Simulation summary

| crystal | symmetry | case | functional | remark | result | lab value |
|---|---|---|---|---|---|---|
| orthorhombic SnF2 | - | - | r2SCAN+rVV10 | - | formation energy from the elements -2.4 eV atom⁻¹ | SnF2 (monoclinic, C2/c): formation enthalpy -2.24 eV/atom |
| Mg2BaSi2 | I4/mmm | - | DFT (r2SCAN) | - | atomic volume 24 Å³ per atom | volume 23.98 Å³/atom (diffraction) |
| GdOI2 | C2/m | - | r2SCAN+rVV10 | - | maximum on-site magnetic moment 6.86 Bohr magnetons; net magnetization 0.00 T; energy change from FM to the most stable non-FM ordering -5 meV per magnetic atom | - |
| EuTh(BO3)2 | R-3 | - | DFT (r2SCAN) | the magnetic order is undecided | maximum on-site magnetic moment 6.76 Bohr magnetons; net magnetization 0.59 T; energy change from FM to the most stable non-FM ordering 0.0 meV per magnetic atom | - |
| CoBaO3 | C2/c | - | r2SCAN+U | - | maximum on-site magnetic moment 0.92 Bohr magnetons; net magnetization 0.00 T; energy change from FM to the most stable non-FM ordering -3 meV per magnetic atom | CoBaO3 (P63/mmc): ordered moment 0.53 μB (for Co, by neutron diffraction, on a powder) |
| Fe4YB8 | Fmmm | - | DFT (r2SCAN) | - | maximum on-site magnetic moment 1.19 Bohr magnetons; net magnetization 0.00 T; unsigned degree of spin polarisation at E_F 0.0 %; energy change from FM to the most stable non-FM ordering -151 meV per magnetic atom | - |
| TaLiF6 | Fm-3m | - | DFT-PBE | - | computed bandgap 6.3 eV | - |
| Re3O8 | P2/m | no spin | DFT-PBE | - | atomic volume 13 Å³ per atom | - |
| CrBa4F10 | P-1 | - | r2SCAN+U | - | atomic volume 17 Å³ per atom | - |
| PaRa2TlO6 | R-3 | - | DFT (r2SCAN) | - | atomic volume 17 Å³ per atom | - |
| Mn2CdO3 | Cmc2_1 | - | r2SCAN+U | - | density 5.24 g/cm3; ΔE vs. competing phases 34 meV per atom | - |
| EuB2O3F2 | P31m | - | HSE06+D3 | - | formation energy from the elements -3.1 eV atom⁻¹ | - |
| PdMn2Sr2Sb4 | P4mm | - | DFT (r2SCAN) | - | atomic volume 26 Å³ per atom | - |
| Fe2O3 | Imma | - | r2SCAN+U | - | magnetic moment 0.5 Bohr magnetons per atom | Fe2O3 (γ): saturation moment per atom 0.472 μB (4.2 K) |
| In2Zn2Te5 | C2 | - | DFT (r2SCAN) | - | magnetic moment 0.0 Bohr magnetons per atom | - |
| Ti2NaO4 | Fd-3m | - | DFT (r2SCAN) | - | atomic volume 11 Å³ per atom | Ti2NaO4 (Pnma): volume 10.51 Å³/atom (diffraction) |
| C4H2S4 | P1 | - | rev-vdW-DF2 | - | atomic volume 15 Å³ per atom | - |
| Y6CoI10 | P-1 | - | r2SCAN+U+rVV10 | - | magnetic moment 0.0 Bohr magnetons per atom | - |
| Cs3LuBr6 | R-3c | - | DFT (r2SCAN) | - | atomic volume 45 Å³ per atom | - |
| Gd4Sb3 | I-43d | - | DFT (r2SCAN) | - | modulus of rigidity 35 GPa; modulus of elasticity 89 GPa | - |
| AgRb2F4 | I4/mmm | - | DFT (r2SCAN) | - | magnetic moment 0.1 Bohr magnetons per atom | - |
| Na5Fe3O8 | C2/m | - | r2SCAN+U | - | atomic volume 11 Å³ per atom | - |
| LaNaGe | Pnma | - | hybrid DFT (HSE06) | - | atomic volume 27 Å³ per atom | - |
| Mn6Ru2Pt | I4/mmm | - | DFT (r2SCAN) | - | density 9.51 g/cm3; atomisation energy per atom 4.44 eV atom⁻¹; density of states at the Fermi energy 0.65 per eV per atom | - |